First-principles data

[PET-OMAD-S (machine-learned potential)] In2B2PSbAs2 [C2]: incompressibility = 84 GPa
[CHGNet 0.3.0 (machine-learned potential)] M-type lutetium tantalate [C2/c, #15], -1.5% biaxial strain in the (010) plane: atomic volume = 11.8 Å³/atom; vs experiment: unstrained LuTaO4 (P2/c): volume 11.92 Å³/atom (diffraction)
[DFT-PBEsol] ordered Mg0.75Zn0.25S [P3m1, #156] (remark: doubtful: it includes the strain energy of another functional's geometry): ΔHf = -1.26 eV atom⁻¹
[WC] quartz-type germania: average electron effective mass = 0.40 m₀
[DFT-PBEsol] CsRbO [F-43m, #216], -1.5% biaxial strain in the (001) plane (remark: without LO-TO splitting): highest phonon wavenumber at q = 0 (without LO–TO splitting) = 167 cm^-1
[DFT-PBE] scheelite-type hafnium germanate: calculated Eg^dir = 4.105 eV
[PBE+U] BaZn2V2O8 [P-3m1, #164]: ΔHf = -2.39 eV atom⁻¹
[DFT (r2SCAN)] Pt2Pd3Ge2V3 [P3m1, #156]: average DOS within approximately ±0.2 eV of the Fermi level = 0.811 states/eV per atom, spin polarisation of the electronic states near the Fermi level = 37.75 %, largest local spin magnetic moment μ_spin = 2.350 Bohr magnetons
[DFT-PBEsol] CuAu-ordered In0.5Ga0.5Sb: incompressibility = 47 GPa
[WC] Sr2SnS4 [Ama2], -1.2% biaxial strain in the (010) plane: calculated Eg^dir = 2.492 eV
[DFT-PBEsol] alpha-WSnO4, -1% biaxial strain in the (100) plane: longest Sn–neighbour distance in the first coordination sphere = 2.354 angstrom, lattice strain Δd/d0 of the (100) planes = 0.597 %
[DFT (r2SCAN)] HfWO5 [Pmm2, #25], at 8 GPa: cell parameter a = 3.807 angstrom, b-axis length = 13.01 angstrom, cell length c = 3.821 angstrom, ρ = 7.762 g/cc, ⟨dNN⟩ = 1.871 angstrom, average nearest-neighbor distance at the 5-coordinate Hf site = 1.995 angstrom
[PET-MAD-S 1.6 (machine-learned potential)] TaNbN2 [P3m1]: Voigt–Reuss–Hill shear modulus = 62.99 GPa, Young's modulus E in the Hill approximation = 173.7 GPa, c11 = 287.7 GPa, c12 = 192.0 GPa, c13 = 166.1 GPa, c33 = 616.7 GPa
[optB88-vdW] YSc2In2N5 [Imm2, #44], +2% biaxial strain in the (001) plane, other dimensions held (remark: doubtful): average electron effective mass = 0.29 m₀
[DFT (r2SCAN)] RuFeTe2Se2 [P2/m] (remark: doubtful; without LO-TO splitting): highest phonon wavenumber at q = 0 (without LO–TO splitting) = 296 cm^-1
[DFT-PBEsol] MgZnNF [P-6m2], -2% biaxial strain in the (0001) plane (remark: without LO-TO splitting): highest phonon wavenumber at q = 0 (without LO–TO splitting) = 479 cm^-1
[DFT (LDA)] Ag3AsS3 [C2/c]: harmonic average of the effective mass of holes over crystal directions = 0.933 m₀
[DFT-PBEsol] γ-triphosphorus pentanitride, -2.4% biaxial strain in the (001) plane: average electron effective mass = 0.97 m₀
[DFT-PBEsol] Ir2Co5Ni [C2/m], -0.8% uniaxial strain along [100]: cell parameter a = 8.633 angstrom, b-axis length = 5.140 angstrom, cell length c = 4.343 angstrom, ρ = 13.40 g/cc, ⟨dNN⟩ = 2.512 angstrom, d_min(Ir–first shell) = 2.511 angstrom
[DFT-PBE] ordered Cd0.5Hg0.5S [P3m1, #156]: ρ = 5.892 g/cc, ⟨dNN⟩ = 2.580 angstrom, cell parameter a = 4.224 angstrom, cell length c = 6.877 angstrom, average nearest-neighbor distance at the 4-coordinate S site = 2.584 angstrom
[MS2] ordered InSe0.25S0.75 [Pm, #6], +1.2% shear strain between [001] and [010] (remark: doubtful: the k-points may have missed a band edge, or a crossing of bands): average electron effective mass = 0.34 m₀
[PBE+D2] manganese phosphorus triselenide [C2, #5]: magnetic moment = 0.00 μ_B/atom
[MACE-MPA-0+D3(BJ) (machine-learned potential)] ordered In0.5Al0.5As0.5Sb0.5 [Pmm2, #25], +2.4% uniaxial strain along [001]: minimum optical phonon frequency ω_min at the Γ point (imaginary modes negative) = 53.04 cm^-1
[DFT-PBEsol] Sc2FeO3S [P-6m2], spins alternating (10-10) planes: largest local spin magnetic moment μ_spin = 3.024 Bohr magnetons, energy difference E − E(FM start) = -266.5 meV per Fe atom